{"compound": "2H-AlCuO2", "space_group": "P6_3/mmc, No. 194", "system": "(11-20) in-plane biaxial strain of +2%", "expt.": "unstrained AlCuO2 (delafossite 3R, R-3m): highest zone-centre phonon 773 cm⁻¹ (powder, 300 K, Raman spectroscopy)", "method": "r²SCAN", "remark": "without LO-TO splitting", "highest zone-center phonon [cm-1]": 835}
{"compound": "Ta-Cr-Mn compound TaCrMn", "space_group": "Imma, No. 74", "method": "r²SCAN", "remark": "without LO-TO splitting", "highest zone-center phonon [cm-1]": 392}
{"compound": "HfNH", "space_group": "F-43m", "method": "PBEsol+U", "remark": "without LO-TO splitting", "highest zone-center phonon [cm-1]": 1179}
{"compound": "MgScGa2", "space_group": "P4/mmm", "method": "MACE-MPA-0 (machine-learned potential)", "remark": "without LO-TO splitting", "highest zone-center phonon [cm-1]": 267}